Simulation summary

ZnCoP₂O₇ [P2₁/c] by r²SCAN+U → bulk modulus K 130 GPa
HfV2 [I4122] by r2SCAN meta-GGA → bulk modulus K 117 GPa; vs expt.: HfV2 (Fd-3m): bulk modulus 117 GPa (sound velocity)